{"compound": "SbB3O6", "space_group": "C2", "method": "DD-RSH-CAM with spin-orbit coupling", "calculated energy by which the lowest direct gap exceeds the band gap with the DD-RSH-CAM functional [eV]": 0.64}
{"compound": "TiAu2", "space_group": "I4/mmm, no. 139", "method": "r2SCAN", "average volume per atom [Å3/atom]": 16.9, "experiment": "volume 16.74 Å³/atom (diffraction)"}
{"compound": "Bi2(SO4)3", "space_group": "C2/c", "system": "(20-1) surface", "method": "r2SCAN+rVV10", "CBM depth below vacuum (semi-local functional) [eV]": 3.48, "semilocal IP [eV]": 8.49}
{"compound": "NaAlSe2", "space_group": "I4/mcm, no. 140", "method": "HSE06", "average volume per atom [Å3/atom]": 23.1, "experiment": "NaAlSe2 (C2/c): volume 24.88 Å³/atom (diffraction)"}
{"compound": "RbCo2Al9", "space_group": "P6/mmm, no. 191", "system": "(21-30) surface plane, no spin", "method": "r2SCAN", "specific surface energy [J m-2]": 1.31}
{"compound": "BaCuSb", "space_group": "P63/mmc, no. 194", "method": "r2SCAN", "bulk modulus B [GPa]": 49}
{"compound": "NpPd8", "space_group": "I4/mmm, no. 139", "system": "(110) surface plane", "method": "r2SCAN", "WF [eV]": 4.79}
{"compound": "Ba3SrTa2O9", "space_group": "P63/mmc, no. 194", "method": "HSE06", "calculated band gap Eg [eV]": 5.55}
{"compound": "Eu3InO", "space_group": "Pm-3m, no. 221", "method": "PBEsol", "PBEsol energy gap between non-f states at the valency found in the Hubbard-I limit [eV]": 0.0}
{"compound": "NbCoSn", "space_group": "F-43m, no. 216", "method": "r2SCAN+rVV10", "calculated Eg (direct) [eV]": 1.54}
{"compound": "Mn2Pt6B", "space_group": "Fm-3m, no. 225", "system": "(211) surface plane", "method": "r2SCAN", "specific surface energy [J m-2]": 1.91}
{"compound": "ZnInSiAs3", "space_group": "Cm, no. 8", "method": "r2SCAN+rVV10", "modulus of elasticity in shear [GPa]": 39, "tensile modulus [GPa]": 99}